## CaAuP (Cmcm)
DFT-r2SCAN results
atomic volume: 20.8 Å³ per atom
measured: CaAuP (P63/mmc): volume = 20.47 Å³/atom (diffraction)